Simulation summary

Calculations on Mg₂Zn₄S₅Se (Cm, #8) with DD-RSH-CAM yield a computed largest spacing between adjacent energy levels near the Fermi level of 4.044 eV and a computed HOMO-LUMO gap of 4.044 eV.

With LDA, we obtain for P incorporated on the O sublattice (P(O)) (4-fold site) in RbCrS₂O₈ (P3̄, #147) (1 in 24) (remark: doubtful) a computed largest spacing between adjacent energy levels near the Fermi level of 0.862 eV and a computed HOMO-LUMO gap of 0.000 eV.

Calculations on a neutral Pb-on-Pd antisite in TiPdPb (F-43m) (24-atom cell) with mTASK (remark: doubtful: the moment doesn't fit the electron count, so bands are partly filled on this k-mesh) yield a computed largest spacing between adjacent energy levels near the Fermi level of 0.204 eV and a computed HOMO-LUMO gap of 0.000 eV.

With GW (G0W0@r2SCAN), we obtain for Re incorporated on the Ge sublattice (Re(Ge)) (site 1 of 3) in triclinic CaGe₂O₅ (1 in 8) a computed largest spacing between adjacent energy levels near the Fermi level of 2.795 eV and a computed HOMO-LUMO gap of 2.795 eV.

With HSE06, we obtain for Zn incorporated on the Ga sublattice (Zn(Ga)) in a sheet of GaBNP (1 in 8) a computed largest spacing between adjacent energy levels near the Fermi level of 1.898 eV, a computed HOMO-LUMO gap of 0.000 eV and a max. atomic spin moment ms of 0.226 μ_B.

With HSE06, we obtain for MgZn7SSe7 (Cm) a computed largest spacing between adjacent energy levels near the Fermi level of 2.640 eV and a computed HOMO-LUMO gap of 2.640 eV.

Calculations on GaAlS₃ (Pnma, #62) with r2SCAN yield a computed largest spacing between adjacent energy levels near the Fermi level of 3.216 eV and a computed HOMO-LUMO gap of 3.216 eV.

As measured, undoped CaTiO3 (Pnma) has a band gap of 3.4 eV (ceramic, approximate). Calculations on Bi substituting for Ti in orthorhombic CaTiO3 (Pnma) (1 in 8) with r2SCAN (remark: doubtful: the moment doesn't fit the electron count, so bands are partly filled on this k-mesh) yield a computed largest spacing between adjacent energy levels near the Fermi level of 1.495 eV and a computed HOMO-LUMO gap of 0.000 eV.

In the lab, WMoS2Se2 (alloy, P63/mmc) shows an optical gap of 1.74 eV (nanostructure, UV-Vis absorbance). With RS-DDH, we obtain for WMoS₂Se₂ (Pmm2, #25) a computed largest spacing between adjacent energy levels near the Fermi level of 1.095 eV and a computed HOMO-LUMO gap of 1.095 eV.

With HSE06, we obtain for Ga incorporated on the Al sublattice (Ga(Al)) (site 2 of 2) in Zn₃Al₂Sn₃N₈ (P4̄, #81) (1 in 4) a computed largest spacing between adjacent energy levels near the Fermi level of 1.686 eV and a computed HOMO-LUMO gap of 1.686 eV.

Calculations on SrAsH (R3m) with HSE06 yield a computed largest spacing between adjacent energy levels near the Fermi level of 1.330 eV and a computed HOMO-LUMO gap of 1.330 eV.

With LAK, we obtain for a neutral N vacancy (site 2 of 4) in Sc5InN6 (Pmmm) (24-atom cell) a computed largest spacing between adjacent energy levels near the Fermi level of 0.687 eV and a computed HOMO-LUMO gap of 0.000 eV.

Calculations on SrZrTeO₆ (P312, #149) with r2SCAN+D3(BJ) yield a computed largest spacing between adjacent energy levels near the Fermi level of 3.453 eV and a computed HOMO-LUMO gap of 3.453 eV.

With r2SCAN, we obtain for a neutral F interstitial (Fᵢ) in KH₃Cu₂P₂O₈F₂ (C2/m, #12) (36-atom cell) a computed largest spacing between adjacent energy levels near the Fermi level of 2.598 eV and a computed HOMO-LUMO gap of 0.000 eV.

With HSE06, we obtain for Pt incorporated on the Ni sublattice (Pt(Ni)) in Rb₂NiBr₄Cl₂ (I4/mmm, #139) (1 in 4) a computed largest spacing between adjacent energy levels near the Fermi level of 0.897 eV and a computed HOMO-LUMO gap of 0.897 eV.

Calculations on Mn₂Cl₂BrI (Cm, #8) with HSE06 yield a computed largest spacing between adjacent energy levels near the Fermi level of 3.344 eV, a computed HOMO-LUMO gap of 3.344 eV and a max. atomic spin moment ms of 4.628 μ_B.